{"compound": "rhombohedral NaLiZrMoO6", "space_group": "R3, No. 146", "system": "in the unit cell of NaLiTiMoO6", "method": "GGA-PBEsol", "remark": "without LO-TO splitting", "highest zone-center phonon [cm⁻¹]": 907}
{"compound": "Gd2AsO2", "space_group": "I4/mmm", "method": "MACE-MPA-0 (machine-learned potential)", "remark": "without LO-TO splitting", "highest zone-center phonon [cm⁻¹]": 524}
{"compound": "hexagonal LaPt5", "space_group": "P6/mmm, No. 191", "system": "-1.6% strain applied along the [1-100] axis", "method": "PET-OMAD-S (machine-learned potential)", "volume [Å³ per atom]": 18.3, "experimental value": "unstrained LaPt5 (P6/mmm): volume 18.42 Å³/atom (diffraction)"}
{"compound": "Pb2CdSeTe2", "space_group": "I4mm", "system": "+2% biaxial strain in the (001) plane", "method": "r²SCAN", "volume [Å³ per atom]": 31.9}